DFT results

[DFT (PBEsol)] YGa2 in P6/mmm, no. 191, -2.25% (11-20) biaxial strain, out-of-plane dimension fixed (remark: without LO-TO splitting): highest optical phonon frequency at Γ = 294 1/cm
[DFT (PBEsol)] wurtzite ZnO, biaxial ε∥ = +1.5%, (0001) plane (remark: without LO-TO splitting): highest optical phonon frequency at Γ = 519 1/cm; vs lab value: unstrained ZnO (P63mc): highest zone-centre phonon 551.7 cm⁻¹ (single crystal, 10 K, inelastic neutron scattering)
[PET-OMAD-S (machine-learned potential)] β-SnTe, at 1.5 gigapascals (remark: without LO-TO splitting): highest optical phonon frequency at Γ = 51 1/cm; vs lab value: SnTe (rock salt, Fm-3m) at ambient pressure: zone-centre TO phonon 25.8 cm⁻¹ (4 K)
[PET-OMat-S (machine-learned potential)] HfZr2TiN4 in P4/mmm, no. 123 (remark: without LO-TO splitting): highest optical phonon frequency at Γ = 513 1/cm
[EAM (force field)] B2 MgAu in Pm-3m, -2.4% uniaxial strain along [001] (remark: without LO-TO splitting): highest optical phonon frequency at Γ = 258 1/cm
[DFT (PBE)] CsCl-type RhAl (remark: without LO-TO splitting): highest optical phonon frequency at Γ = 275 1/cm
[DFT (PBE)] rock salt BaSe (remark: without LO-TO splitting): highest optical phonon frequency at Γ = 100 1/cm; vs lab value: highest zone-centre phonon 100 cm⁻¹ (infrared reflection TO mode)
[DFT (r2SCAN)] Nb2Mo in P-3m1, no. 164 (remark: without LO-TO splitting): highest optical phonon frequency at Γ = 199 1/cm
[MACE-MPA-0 (machine-learned potential)] CuGaS2 in R-3m, no. 166 (remark: without LO-TO splitting): highest optical phonon frequency at Γ = 432 1/cm; vs lab value: CuGaS2 (chalcopyrite, I-42d): highest zone-centre phonon 372 cm⁻¹ (Raman spectroscopy)
[GFN1-xTB (tight binding)] zinc blende AlAs in F-43m, no. 216, uniaxial [001] strain of -0.8% (remark: without LO-TO splitting): highest optical phonon frequency at Γ = 339 1/cm; vs lab value: unstrained AlAs (zinc blende, F-43m): highest zone-centre phonon 363 cm⁻¹ (Raman)
[DFT (PBEsol)] half-Heusler TiNiSi (remark: without LO-TO splitting): highest optical phonon frequency at Γ = 343 1/cm
[CHGNet 0.3.0 (machine-learned potential)] rutile GeO2, biaxial ε∥ = -3.6%, (001) plane (remark: without LO-TO splitting): highest optical phonon frequency at Γ = 793 1/cm; vs lab value: unstrained GeO2 (rutile-type, P42/mnm): highest zone-centre phonon 873 cm⁻¹ (300 K, micro-Raman spectroscopy)